{"formula": "NaCl-type LiH", "case": "+3% [110] uniaxial strain", "observed": "unstrained LiH (Fm-3m): highest zone-centre phonon 590.4 cm⁻¹ (zone-centre TO phonon)", "xc": "PBE+D3(BJ)", "remark": "without LO-TO splitting", "top zone-centre optical mode [cm⁻¹]": 721}
{"formula": "InSe", "case": "nanosheet", "xc": "DFT (LDA)", "remark": "without LO-TO splitting", "top zone-centre optical mode [cm⁻¹]": 232}
{"formula": "SnCSi14", "sg": "P-42m", "xc": "GFN1-xTB (tight binding)", "remark": "without LO-TO splitting", "top zone-centre optical mode [cm⁻¹]": 512}
{"formula": "Fe2Ni5", "sg": "R-3m", "xc": "EAM (force field)", "remark": "without LO-TO splitting", "top zone-centre optical mode [cm⁻¹]": 404}
{"formula": "ThAl", "sg": "Cmcm", "case": "under uniaxial strain of +3.6% in the [100] direction, other dimensions fixed", "xc": "DFT-r2SCAN", "remark": "without LO-TO splitting", "top zone-centre optical mode [cm⁻¹]": 329}
{"formula": "BaGaSnH", "sg": "P3m1", "xc": "MACE-MPA-0 (machine-learned potential)", "remark": "without LO-TO splitting", "top zone-centre optical mode [cm⁻¹]": 1122}
{"formula": "KH", "sg": "Fm-3m", "xc": "DFT-PBEsol", "remark": "without LO-TO splitting", "top zone-centre optical mode [cm⁻¹]": 482}
{"formula": "La2O2Te", "sg": "I4/mmm", "xc": "DFT-PBE", "remark": "without LO-TO splitting", "top zone-centre optical mode [cm⁻¹]": 405}